Computed values

crystal, space group, system, theory, remark, result, experimental value
rhombohedral AuTcF6, "R-3, no. 148", -, PBEsol, -, formation energy -1.54 eV per atom, -
AuCN, P6mm, -, HSE06+BSE, -, median optical transition energy E_med 4.707 eV, -
rhombohedral Ba4Se3, "R-3m, no. 166", -, PBEsol, -, min. optical phonon freq. at Γ (imag. as negative) 32.70 1/cm, -
trigonal Fe4TaHf, "P-3m1, no. 164", -, SCAN+rVV10, -, density of states within about 0.4 eV of the Fermi energy 0.751 states/eV per atom; degree of spin polarisation around EF 0.66 %; maximum spin magnetic moment on a single atom 2.452 μB, -
Ti3Te4, R-3, +1% biaxial strain in the (0001) plane, HSE06, -, atomic volume 28.3 Å³ per atom, -
tetragonal CuSrO2, "P4/mmm, no. 123", fixed SrAgO2 cell, LDA+U, -, computed energy gap 0.00 eV, "CuSrO2 (Cmcm): optical gap = 1.42 eV (roughly, for light polarised along the Cu–O chains, at 300 K, by optical absorption and photoreflectance, on a single crystal)"
tetragonal ZnIr3Mn2, "P4/mmm, no. 123", -, PBEsol, not the ground state, density of states within about 0.2 eV of the Fermi energy 0.882 states/eV per atom; degree of spin polarisation around EF 9.48 %; maximum spin magnetic moment on a single atom 0.813 μB, -
monoclinic ordered Ru3Al2Si0.5Ge0.5, "C2/m, no. 12", uniaxially strained by +1% along [100], TM, -, density of states within about 0.4 eV of the Fermi energy 0.571 states/eV per atom; E_strain 1.313 meV per atom; uniaxial tensile stress (negative in compression) 3.298 GPa, -
rhombohedral Ga2Hf5C3, "R-3m, no. 166", +0.8% isotropic strain within the (10-10) plane, PBEsol, -, density of states within about 0.2 eV of the Fermi energy 0.260 states/eV per atom; E_strain 2.097 meV per atom; mean in-plane stress σ∥ (positive = tensile) 2.784 GPa, -
tetragonal PdZn6Co, "P4/mmm, no. 123", at 10 GPa, BEEF-vdW, -, atomic volume 13.0 Å³ per atom, -
Sr5Ag, P4/mmm, +2% biaxial strain in the (100) plane, HISS, -, density of states within about 0.2 eV of the Fermi energy 1.005 states/eV per atom; mean in-plane stress σ∥ (positive = tensile) 0.595 GPa, -
monoclinic Mo3Mg2O8, "C2/m, no. 12", -, r2SCAN+D3(BJ)-ATM, -, density of states within about 0.4 eV of the Fermi energy 0.265 states/eV per atom, -